Computed values

* rhombohedral Ta₂CSi (R-3m): PET-MAD-S 1.6 (machine-learned potential) average volume per atom 13.7 Å³ per atom
* β-Sn (I4₁/amd): r2SCAN average volume per atom 27.6 Å³ per atom [measured: volume 27.05 Å³/atom (diffraction)]
* hexagonal RbLiS (P6₃/mmc): r2SCAN average volume per atom 25.2 Å³ per atom [measured: RbLiS (P4/nmm): volume 23.67 Å³/atom (diffraction)]
* rhombohedral Li₂Co₃TaO₈ (R-3m), uniaxial strain ε = +1% along [0001]: PET-MAD-S 1.6 (machine-learned potential) average volume per atom 9.7 Å³ per atom
* monoclinic AlW₃Mo₄ (P2): r2SCAN average volume per atom 15.7 Å³ per atom
* tetragonal AlGa (P4/mmm): MACE-MPA-0 (machine-learned potential) average volume per atom 17.2 Å³ per atom
* hexagonal CoAg₃ (P-6m2), under biaxial strain of -2% in the (0001) plane: EAM (force field) average volume per atom 15.3 Å³ per atom
* orthorhombic Ca₂ScNbO₆ (Pmm2): PBEsol average volume per atom 13.1 Å³ per atom
* Al (Fm-3m): LDA average volume per atom 15.6 Å³ per atom [measured: volume 16.41 Å³/atom (diffraction)]
* orthorhombic Sb₂V₂P₃Cl₃ (Pmm2): MACE-MPA-0 (machine-learned potential) average volume per atom 24.8 Å³ per atom
* orthorhombic TiNbCo₄Al₂ (Pmm2): PET-OMat-S (machine-learned potential) average volume per atom 13.0 Å³ per atom
* trigonal Al₃B₅As₈ (P3m1): PBE+D3(BJ) average volume per atom 16.4 Å³ per atom
* R8 Si (R-3), -2% biaxial strain in the (0001) plane: PBE average volume per atom 17.7 Å³ per atom [measured: unstrained Si (Fd-3m): volume 20.02 Å³/atom (diffraction)]
* monoclinic HfGeSiO₆ (P2): PBE average volume per atom 18.5 Å³ per atom
* orthorhombic BAl₂P₂As (Imm2): PBEsol average volume per atom 18.1 Å³ per atom
* Cd3Hg2Te5 (R3m), at 0.5 GPa: PBE average volume per atom 36.0 Å³ per atom
* rhombohedral Cd₂SSe (R3m), under biaxial strain of -3% in the (0001) plane: Stillinger-Weber (force field) average volume per atom 25.1 Å³ per atom
* TiAl3-type VPd₃, under biaxial strain of +2.4% in the (001) plane: PET-OMat-S (machine-learned potential) average volume per atom 14.9 Å³ per atom [measured: unstrained VPd3 (I4/mmm): volume 14.34 Å³/atom (diffraction)]
* orthorhombic PbSnTe₂ (Pmma), under biaxial strain of +0.5% in the (001) plane: optB88-vdW average volume per atom 35.5 Å³ per atom
* Fe2InSb (P-6m2): SevenNet-l3i5 (machine-learned potential) average volume per atom 18.3 Å³ per atom
* α-Sn₂P₂O₇ (P2₁/c), under biaxial strain of -1.5% in the (001) plane: PET-OMat-S (machine-learned potential) average volume per atom 15.8 Å³ per atom [measured: unstrained Sn2P2O7 (P-1): volume 15.01 Å³/atom (93 K, diffraction)]
* trigonal Al₃P₂As (P3m1): PBEsol+D3 average volume per atom 21.0 Å³ per atom
* tetragonal Fe₂Co₃Pt₃ (P-4m2), uniaxial strain ε = +1.2% along [001]: EAM (force field) average volume per atom 12.4 Å³ per atom
* Pt2Ni2GeSi3 (Pm), +1% uniaxial strain along [010]: PET-OMat-S (machine-learned potential) average volume per atom 14.1 Å³ per atom